| compound | symmetry | system | experiment | method | remark | result |
|---|---|---|---|---|---|---|
| ordered Ga$_{0.2}$Al$_{0.8}$P$_{0.2}$As$_{0.8}$ | Imm2 | - | - | HSE | - | calculated direct gap E$_{g}$,dir 2.122 eV |
| UCu2Si2 | P4/nmm | - | UCu2Si2 (I4/mmm): volume = 15.75 Å³/atom (diffraction) | SevenNet-l3i5 (machine-learned potential) | - | volume 15 Å³ per atom |
| WNi$_{8}$ | I4/mmm | -2.4% uniaxial strain along [100] | - | GGA-PBEsol | - | electronic DOS in a window of about ±0.2 eV centered on the Fermi energy 1.202 states/eV per atom; total energy per atom referenced to zero strain 6.160 meV/atom; σ$_{uniaxial}$ (tensile > 0) -8.036 GPa |
| ordered In$_{0.6}$Al$_{0.4}$P | R3m | - | In0.6Al0.4P (alloy, P63mc): band gap = 2.23 eV (nanostructure, 300 K, photoluminescence) | HSE | - | calculated direct gap E$_{g}$,dir 2.051 eV |
| AgSc$_{2}$CSn | P4/mmm | - | - | AM05 | doubtful: it includes the strain energy of another functional's geometry | heat of formation -0.4 eV per atom |
| Rb$_{3}$RhH$_{6}$ | Fm$\bar{3}$m | at 3 GPa | - | DSH | - | calculated direct gap E$_{g}$,dir 6.281 eV |
| Ti$_{2}$V$_{2}$C$_{3}$ | R3m | -2% biaxial strain in the (0001) plane | - | GFN1-xTB (tight binding) | - | volume 10 Å³ per atom |
| V$_{5}$RuGe$_{2}$ | P$\bar{4}$m2 | - | - | MACE-MPA-0 (machine-learned potential) | - | volume 13 Å³ per atom |